{"formula": "InGa3Sb4", "sg": "Pmm2", "xc": "MACE-MPA-0 (machine-learned potential)", "energy of formation [eV/atom]": -0.1}
{"formula": "In5Ga3Al2Sb10", "sg": "Pm", "xc": "PBEsol+D3", "remark": "doubtful: it includes the strain energy of another functional's geometry", "energy of formation [eV/atom]": -0.1}
{"formula": "Al4AsP3", "sg": "P-43m", "xc": "PBE", "energy of formation [eV/atom]": -0.6}
{"formula": "2H-ZnS", "observed": "ZnS (F-43m): formation enthalpy = -206.1 kJ/mol", "xc": "LDA", "remark": "doubtful: it includes the strain energy of another functional's geometry", "energy of formation [eV/atom]": -0.9}
{"formula": "VPBr", "sg": "P63mc", "xc": "PBE+D3(BJ)", "energy of formation [eV/atom]": -0.4}
{"formula": "IrCu", "sg": "P-6m2", "xc": "MACE-MPA-0 (machine-learned potential)", "energy of formation [eV/atom]": 0.1}
{"formula": "ZrHf2TaNbN5", "sg": "Imm2", "xc": "PBE", "energy of formation [eV/atom]": -1.4}
{"formula": "CdMn2S4", "sg": "Fd-3m", "xc": "PW91", "remark": "not the ground state; doubtful: it includes the strain energy of another functional's geometry", "energy of formation [eV/atom]": -0.6}
{"formula": "SnF4", "sg": "I4/mmm", "case": "sheet, 1 monolayer", "xc": "rev-vdW-DF2", "energy of formation [eV/atom]": -2.4}
{"formula": "SrCaTiRuO6", "sg": "Pmmm", "xc": "SevenNet-l3i5 (machine-learned potential)", "energy of formation [eV/atom]": -2.4}
{"formula": "Pb4SeTe3", "sg": "P4/mmm", "xc": "PET-OMat-S (machine-learned potential)", "energy of formation [eV/atom]": -0.4}
{"formula": "SnGeBi4Te8", "sg": "Cm", "case": "sheet, 1 layer", "xc": "LDA", "remark": "doubtful: it includes the strain energy of another functional's geometry", "energy of formation [eV/atom]": -0.1}
{"formula": "Sn2Si6C7Ge", "sg": "P3m1", "xc": "PBE+D3(BJ)", "remark": "doubtful: it includes the strain energy of another functional's geometry", "energy of formation [eV/atom]": 0.2}
{"formula": "RuNi", "sg": "C2/m", "xc": "SevenNet-0 (machine-learned potential)", "energy of formation [eV/atom]": 0.1}
{"formula": "SnS", "sg": "Pnma", "observed": "formation enthalpy = -100 kJ/mol (298 K)", "xc": "PBE", "energy of formation [eV/atom]": -0.5}
{"formula": "Mo2C", "sg": "Pbcn", "observed": "formation enthalpy = -52.3 kJ/mol (orthorhombic, 298 K)", "xc": "PBE", "remark": "doubtful: it includes the strain energy of another functional's geometry", "energy of formation [eV/atom]": -0.2}